Calculated properties

| Compound | Symmetry | Case | Theory | Result | lab value |
|---|---|---|---|---|---|
| Zr3AlC2 MAX phase | P63/mmc, No. 194 | - | DFT-r2SCAN | volume per atom 16.0 Å3/atom | - |
| Na3LiSi2O6 | P21 | - | r2SCAN+rVV10 | heat of formation -2.62 eV/atom | - |
| AcPt2Si2 | I4/mmm, No. 139 | (102) surface plane | DFT-r2SCAN | surface energy σ 1.30 J m-2 | - |
| BaCuAs | P63/mmc | - | r2SCAN+rVV10 | heat of formation -0.91 eV/atom | - |
| Tl2SnCl4F2 | C2/m, No. 12 | - | r2SCAN+rVV10 | conduction-band effective mass 0.80 m0 | - |
| cesium metaniobate (CsNbO3) | P-1, No. 2 | - | r2SCAN+rVV10 | heat of formation -2.76 eV/atom | - |
| GaAs: GaAs with 1 B and 2 H added, and 1 Ga removed, in charge state −2, structure 584f11 | - | - | PBEsol | E − E_start -0.23 eV | - |
| Zr2RuPtAs2 | P21/m, No. 11 | - | DFT-PBEsol | heat of formation -0.99 eV/atom | - |
| AuPbSn | P63mc, No. 186 | - | r2SCAN+rVV10 | volumetric mass density 11.17 g cm⁻³; cohesive energy (E_coh) 3.51 eV/atom; D(E_F) 0.453 per eV per atom | - |
| CsCl-type MgAu | - | (110) surface plane | DFT-r2SCAN | work function 4.09 eV | - |
| Ba2ZnP2 | Ibam, No. 72 | (100) surface plane | r2SCAN+rVV10 | ionisation energy IE at the slab's level of DFT 2.69 eV; electron affinity calculated with the slab's functional 1.84 eV | - |
| Rb3Ba5Au10Sn2 | R-3m, No. 166 | - | DFT-PBE | heat of formation -0.61 eV/atom | - |
| Mn2OF2 | P-3m1, No. 164 | - | r2SCAN+rVV10 | site magnetic moment (max.) 4.17 Bohr magnetons; spontaneous magnetization 0.00 T; energy by which FM order is favored over the best competing order -62 meV per magnetic atom | - |
| Lu2HfO4I2 | I4/mmm, No. 139 | - | r2SCAN+D4 | volumetric mass density 8.47 g cm⁻³; formation energy with respect to competing phases 67 meV/atom | - |
| Ca4SnSe5 | I4, No. 79 | - | DFT-r2SCAN | calculated smallest direct gap 1.91 eV | Sn0.2Ca0.8Se (alloy, Fm-3m): band gap 2.0 eV (film) |
| Pb2CdTeO6 | R-3 | - | r2SCAN+rVV10 | electron DOS mass 1.27 m0; lightest principal electron mass 0.69 m0; effective electron mass m_n* in the direction of largest mass 1.57 m0; energy of the next band above the CBM at the same k-point, relative to the CBM 3.68 eV; valence-band DOS effective mass 5.03 m0; minimum eigenvalue of the hole effective-mass tensor 1.60 m0 | - |